ZnO (R3m, No. 160), [0001] axis strained uniaxially by +4.5%
functional: r²SCAN
atomic volume: 12.1 A^3/atom
lab value: unstrained ZnO (P63mc): volume 11.90 Å³/atom (293 K, diffraction)

CdCu₂GeSe₂Te₂ (Fmm2, No. 42)
functional: GGA-PBEsol
N(E) within ~0.4 eV of E_F: 0.146 states/eV per atom
arithmetic mean of the Voigt and Reuss shear moduli: 22.20 GPa
Young's modulus E in the Hill approximation: 59.19 GPa
VRH Poisson's ratio: 0.333
aggregate compressional wave velocity V_P: 3.852 km s⁻¹
shear sound speed (polycrystalline): 1.928 km s⁻¹